Compound & Space group & Theory & Result & observed \\
\hline
Na2RaAs2 & I4/mmm & HSE06 with spin-orbit coupling & theoretical band-gap energy 0.3 eV & - \\
β-diboron trioxide & - & r²SCAN & volume 7 Å3/atom & B2O3 (P3121): volume = 9.05 Å³/atom (diffraction) \\
Mn3CrS4 & I222 & r2SCAN+rVV10 & calculated density 3.48 g cm⁻³; energy relative to the most stable decomposition products 94 meV atom⁻¹; atomisation energy per atom 4.27 eV per atom & - \\
FeNaGeO$_{4}$ & #7 & r2SCAN+U & largest local moment 3.82 μ_B; magnetization 0.00 T; energy advantage of parallel spin alignment over the best alternative arrangement -5.2 meV per magnetic atom & - \\